Computed values

Q: What does Boltzmann equation in the hybrid HSE06 give for Ba₂GdCu₃O₆ (space group P4/mmm) (temperature: 300)?
A: The mean relative phonon linewidth at room temperature (BTE, HSE06) is 3.57 %.

Q: What does r2SCAN+rVV10 give for CdSnSbP (space group I212121)?
A: The density is 5.40 g/cm^3, the E_compound − E_competing phases is 44 meV atom⁻¹ and the atomization energy per atom is 2.85 eV/atom.

Task: estimate the phonons alone in r2SCAN, at 300 K result for Ti₅O₂ (space group C2/c).
Answer: conduction-electron mean free path at room temperature calculated with r2SCAN plus any correction for spin-orbit interaction 4.1 nm and intrinsic (phonon-limited) resistivity ρ_e-ph at room temperature (r²SCAN plus SOC correction, if any) 88.73 μΩ cm

Q: What does r2SCAN meta-GGA give for SmCoSi (space group P4/nmm)?
A: The density is 7.15 g/cm^3, the E_compound − E_competing phases is -54 meV atom⁻¹ and the density of states at the Fermi energy is 0.35 per eV per atom.

Q: What does HSE06 hybrid DFT give for CdAlSbS (space group Pca21)?
A: The calculated direct gap E_g^dir is 1.86 eV.

Task: estimate the HSE06 with spin-orbit coupling where it matters, at 300 K result for Ag₂BeSiTe₄ (space group I4̄).
Answer: m*_DOS,e (HSE06) 0.58 m_e

Task: estimate the BSE on r2SCAN result for RbH₂I₃O₉ (space group P1).
Answer: O K-edge linear dichroism 9.12 Mb and redshift of the first oxygen K-edge peak from the conduction band onset by the Bethe-Salpeter equation 2.4 eV

Task: estimate the r2SCAN+U result for Hg2NiTeO6 (space group R-3).
Answer: ΔH_f -0.91 eV/atom

Q: What does PBEsol, with HSE06's band energies give for Cd₃BeS₄ (space group I4̄2m)?
A: The acoustic scattering fraction of the p-type resistivity ρ_ac/ρ (nearest 5%) is 10 %, the momentum scattering time of holes is 19 fs, the hole mobility parallel to the c axis of a uniaxial crystal is 34 cm²/Vs, the μ_p along the axis of maximum hole mobility, from full matrix elements is 34 cm²/Vs, the abs(S) at n_h = 10¹⁸ cm⁻³ (same model) is 490 uV/K and the HSE06 valence-band density-of-states mass is 1.02 m_e.

Task: estimate the r2SCAN+rVV10 result for Bi4Ta2O11 (space group P-1).
Answer: magnetization M 0.00 μ_B/atom

Task: estimate the r2SCAN+DMFT at 600 K with J = 1.2 eV, no U on the anions and a fixed double counting, paramagnetic, from the conductivity under 0.5 eV result for antiperovskite Fe₃RhN (j: 1.2, double counting: fixed, bands: r2scan, kelvin: 600, wavelength: 5000).
Answer: DMFT plasma frequency from the optical conductivity below 0.5 eV 4.48 eV

Task: estimate the HSE06, on the structure from r2SCAN+rVV10, of the electrons alone, at long wavelengths result for BiCuP₂S₆ (space group R3̄).
Answer: HSE06 birefringence 0.601 and refractive index from the HSE06 hybrid functional 2.579

In the lab, CuFeO2 (R-3m) shows a highest zone-centre phonon of 692.3 cm⁻¹ (rhombohedral delafossite, single crystal, Raman spectroscopy).
Task: estimate the r2SCAN+U result for delafossite CuFeO2 (space group R-3m) (remark: without LO-TO splitting).
Answer: top zone-centre optical mode 684 cm^-1

Q: What does r2SCAN+rVV10 give for VBO₄ (space group I4̄)?
A: The mean atomic volume is 13.3 Å³/atom.

Q: What does r2SCAN+rVV10 give for Cu2CdSiS4 (space group Pmn21)?
A: The magnetization M is 0.00 μ_B/atom.

Q: What does r2SCAN meta-GGA give for La₃SnO (space group Pm3̄m)?
A: The calculated bandgap is 0.00 eV.

Q: What does r2SCAN+U give for brownmillerite Sr₂Fe₂O₅ (space group Ima2)?
A: The lowest optical phonon frequency at Γ is 109 cm^-1.

Task: estimate the r2SCAN meta-GGA result for Ba₆Mg₂₃ (space group Fm3̄m).
Answer: elastic shear modulus 17 GPa and elastic modulus 43 GPa

Q: What does r2SCAN meta-GGA give for Hf3B4 (space group Immm)?
A: The width of the hyperbolic energy window is 0.00 eV, the metric chroma (C*) is 2, the L* is 70, the a* (redness/greenness) is 2, the colour coordinate b* is 0.0 and the smallest principal value of ħω_p is 3.38 eV.

Task: estimate the r2SCAN meta-GGA result for RhCu₄(011̄8) surface (space group R3̄m).
Answer: work function Φ 4.67 eV

Task: estimate the Eliashberg theory (on r2SCAN's linear response, with PBEsol's spin-orbit correction) result for TaSe (space group R3̄m).
Answer: λ_ep⟨(ħω)²⟩ in r²SCAN, including any correction for spin–orbit coupling 84 meV² and electron-phonon-coupling-weighted log-average phonon energy 9.6 meV

Task: estimate the r2SCAN meta-GGA result for Sc₃Se₃S (space group I4₁32).
Answer: density 4.35 g/cm^3, E_compound − E_competing phases 28 meV atom⁻¹, atomization energy per atom 5.23 eV/atom and density of states at the Fermi energy 0.42 per eV per atom

Q: What does ensemble Monte Carlo (on r2SCAN's valleys corrected by HSE06) give for In₂Te₂Se (space group Cc)?
A: The drop in electron drift velocity from its peak to its value at twice the peak field is 21 %, the peak electron drift velocity is 0.93 10⁷ cm/s, the applied field needed to bring electrons to 90% of their highest drift velocity is 15 kV/cm, the Monte Carlo electron mobility along the field is 610 cm²/Vs, the electric field at peak electron drift velocity is 21 kV/cm and the electron ⟨E⟩ at 100 kV/cm is 0.442 eV.

Q: What does r2SCAN meta-GGA give for Y₂CoRu₃ (space group R3̄m)?
A: The highest magnetic moment on any atom is 1.60 μ_B, the μ_0M_s is 0.09 T, the spin polarization ratio at the Fermi energy (absolute value) is 29 % and the energy of the lowest non-ferromagnetic order relative to the ferromagnetic state is 29 meV per magnetic atom.